Simulation summary

According to DFT (PBEsol), AuNiYZn (R3m, no. 160) ((0001)-plane biaxial strain: +0.75%) has an average DOS within approximately ±0.2 eV of the Fermi level of 0.560 states/eV per atom, a mean carrier speed at the Fermi energy of 5.339 10⁵ m/s, a strain energy per atom of 1.109 meV/atom and an average in-plane stress (tensile positive) of 1.214 GPa.
When FeLaO3 (orthorhombic perovskite, Pnma) is measured, the ordered moment is 4.6 μB (for Fe). At the PBEsol+SOC level, rhombohedral FeLaO3 (R-3c, no. 167) shows an average DOS within approximately ±0.2 eV of the Fermi level of 0.587 states/eV per atom, a largest on-site spin moment of 3.184 μB and a maximum magnitude of the site-projected orbital moment of 0.061 μB.
At the optB88-vdW level, CoGe2 (Fm-3m, no. 225) shows an average DOS within approximately ±0.2 eV of the Fermi level of 0.494 states/eV per atom and a mean carrier speed at the Fermi energy of 5.816 10⁵ m/s.
According to PBEsol+SOC, EuC2 (I4/mmm) has an average DOS within approximately ±0.2 eV of the Fermi level of 1.998 states/eV per atom, a largest on-site spin moment of 6.332 μB and a maximum magnitude of the site-projected orbital moment of 0.541 μB.
According to r2SCAN meta-GGA, C4GeSi3Zr2 (I-4m2, no. 119) has an average DOS within approximately ±0.2 eV of the Fermi level of 0.142 states/eV per atom.
According to DFT-LDA, MgPb4Se4Te (Imm2, no. 44) (constrained to the Hg4MgSe4Te lattice) has an average DOS within approximately ±0.2 eV of the Fermi level of 0.131 states/eV per atom.
According to HSE06 hybrid DFT, PtCu (P4/mmm) (on the lattice of PtPd) has an average DOS within approximately ±0.2 eV of the Fermi level of 0.427 states/eV per atom and a mean carrier speed at the Fermi energy of 7.456 10⁵ m/s.
According to HSEsol, Ba2LaO6Pd (Fm-3m, no. 225) has an average DOS within approximately ±0.2 eV of the Fermi level of 0.839 states/eV per atom.
At the vdW-DF3-opt2 level, Ga2LaPdSi (Imm2, no. 44) shows an average DOS within approximately ±0.2 eV of the Fermi level of 0.263 states/eV per atom.
According to r2SCAN meta-GGA, MoW5 (P4/mmm, no. 123) (constrained to the Nb5Mo lattice) has an average DOS within approximately ±0.2 eV of the Fermi level of 0.467 states/eV per atom.
At the rev-vdW-DF2 level, BaPtInSn2 (Imm2) (-0.8% biaxial strain in the (001) plane) shows an average DOS within approximately ±0.2 eV of the Fermi level of 0.420 states/eV per atom, a strain energy per atom of 0.835 meV/atom and an average in-plane stress (tensile positive) of -0.623 GPa.
According to AM05, GeNbTa (I4mm, no. 107) (constrained to the TaNbSn lattice) has an average DOS within approximately ±0.2 eV of the Fermi level of 0.551 states/eV per atom and a mean carrier speed at the Fermi energy of 4.483 10⁵ m/s.
According to DFT (PBEsol), InNPb (P4/nmm, no. 129) has an average DOS within approximately ±0.2 eV of the Fermi level of 0.351 states/eV per atom.
According to vdW-DF-cx, C2Hf3N2Ti (P-6m2, no. 187) has an average DOS within approximately ±0.2 eV of the Fermi level of 0.305 states/eV per atom.
According to HSE06 hybrid DFT, CuTiP2 (P4/nmm) (remark: doubtful: the average over energy may be far from the value at the Fermi level itself, and can even change the other way) has an average DOS within approximately ±0.2 eV of the Fermi level of 0.266 states/eV per atom.
At the r2SCAN-L level, PtTe2 (P-3m1) shows an average DOS within approximately ±0.2 eV of the Fermi level of 0.396 states/eV per atom and a mean carrier speed at the Fermi energy of 4.746 10⁵ m/s.
At the DFT (PBEsol) level, N4Nb2WZr (P3m1, no. 156) shows an average DOS within approximately ±0.2 eV of the Fermi level of 0.402 states/eV per atom, a polycrystalline shear modulus in the Voigt-Reuss-Hill approximation of 172.9 GPa, a polycrystalline Young's modulus (Hill) of 441.1 GPa, an elastic constant C11 of 571.7 GPa, an elastic constant C12 of 223.1 GPa and an elastic constant C13 of 200.0 GPa.
According to DFT (PBEsol), CuIrMgZr (F-43m, no. 216) has an average DOS within approximately ±0.2 eV of the Fermi level of 0.658 states/eV per atom, a mean carrier speed at the Fermi energy of 4.127 10⁵ m/s, a polycrystalline shear modulus in the Voigt-Reuss-Hill approximation of 46.85 GPa, a polycrystalline Young's modulus (Hill) of 127.2 GPa, an elastic constant C11 of 180.7 GPa and an elastic constant C12 of 132.4 GPa.
According to HSE06 hybrid DFT, Li2PtSc (P4/mmm, no. 123) (at a pressure of 10 GPa) has an average DOS within approximately ±0.2 eV of the Fermi level of 0.335 states/eV per atom and a mean carrier speed at the Fermi energy of 5.999 10⁵ m/s.
According to HSE06 hybrid DFT, AlGaZn2 (C2/m, no. 12) (at a pressure of 16 GPa) has an average DOS within approximately ±0.2 eV of the Fermi level of 0.253 states/eV per atom and a mean carrier speed at the Fermi energy of 15.23 10⁵ m/s.
According to DFT (PBEsol), CuMo5 (Cmmm) has an average DOS within approximately ±0.2 eV of the Fermi level of 1.092 states/eV per atom.
According to rMS-RPBEl, CHf2N2V (Imm2, no. 44) (constrained to the Hf2TiCN2 lattice) has an average DOS within approximately ±0.2 eV of the Fermi level of 0.484 states/eV per atom.
At the HSE06 hybrid DFT level, A15 Cr3Si ((111)-plane biaxial strain: -1%) shows an average DOS within approximately ±0.2 eV of the Fermi level of 0.495 states/eV per atom, a strain energy per atom of 3.762 meV/atom and an average in-plane stress (tensile positive) of -5.624 GPa.
At the rev-vdW-DF2 level, Sc3SiTe2 (Immm, no. 71) shows an average DOS within approximately ±0.2 eV of the Fermi level of 0.414 states/eV per atom.